According to PET-OMat-S (machine-learned potential), Ca10SeSTe8 (C222) (remark: doubtful: it relaxed to a cell whose proportions differ from the given one's by over 8%; without LO-TO splitting) has a highest zone-center phonon frequency of 289 cm-1.
According to GLLB-SC, Zn2PbSrCl8 (I-4, tetragonal) (lattice fixed to that of SrCaZn2Cl8) has a calculated smallest direct gap of 6.770 eV.
At the CHGNet 0.3.0+D3(BJ) (machine-learned potential) level, C14H16Cu2N8S4 (P-1, triclinic) (under 0.5 GPa pressure) shows a volume of 9.4 Å³/atom. When C14H16Cu2N8S4 (P-1) at ambient pressure is measured, the volume is 11.05 Å³/atom (100 K, diffraction).
At the PBEsol+SOC level, C16H28CuN2O2 (C2/c, monoclinic) ((100) biaxial strain, ε = -0.75%) shows a net magnetic moment of 0.02 μB/atom.
At the PBEsol+DMFT level, NiTa (Pm-3m, cubic) (lattice fixed to that of TaCu) shows a calculated band gap of 0.00 eV.
At the r2SCAN meta-GGA level, MoNbSi3C5 (P3m1, trigonal) shows a density of states within about 0.2 eV of the Fermi level of 0.341 states/eV per atom.
At the GGA-PBEsol level, PbHfO4 (Cmmm, orthorhombic) shows a shear modulus (Hill average) of 73.91 GPa, a Young's modulus (Hill average) of 194.6 GPa, a Poisson's ratio (Hill average) of 0.316, a longitudinal speed of sound in a polycrystal of 5.408 km/s and a transverse speed of sound in a polycrystal of 2.803 km/s.
According to GGA-PBEsol, PdCo2Ta (Pmmn, orthorhombic) has a reflectance at 589 nm of 57.97 %, a refractive index at 589 nm of 3.584, an extinction coefficient at 589 nm of 3.619, a refractive index at 193 nm of 1.199 and an extinction coefficient at 193 nm of 2.178.